First-principles data

double perovskite AlH$_{6}$K$_{2}$Na | PBE | V/N: 13 A^3/atom
calcite-type BO$_{3}$V [R$\bar{3}$c, #167] | r2SCAN+U+rVV10 | V/N: 9 A^3/atom; vs observed: volume 8.64 Å³/atom (diffraction)
CaF$_{6}$Mg$_{2}$ [P$\bar{3}$1m, #162] | HSE06 | V/N: 13 A^3/atom
Tl3PbF5 [P4/nmm] | r2SCAN+rVV10 | V/N: 19 A^3/atom
B$_{3}$La$_{2}$Na$_{3}$O$_{9}$ [Amm2, #38] | PBE | V/N: 13 A^3/atom
KOCN [R3m] | r²SCAN | V/N: 20 A^3/atom
LiMn$_{5}$O$_{8}$ [C2/m, #12] | r2SCAN+U | V/N: 11 A^3/atom
LuPaAs2 [P4/nmm] | r²SCAN | V/N: 24 A^3/atom
B$_{2}$LaMn$_{2}$ [I4/mmm, #139] | PBE | V/N: 14 A^3/atom
LiBaInP2 [I-4m2] | HSEsol | V/N: 22 A^3/atom
AuCl$_{4}$Ga [P$\bar{1}$, #2] | rev-vdW-DF2 | V/N: 28 A^3/atom
Cl$_{2}$O$_{2}$Te$_{3}$Th$_{3}$ [P2$_{1}$/m, #11] | r2SCAN+rVV10 | V/N: 24 A^3/atom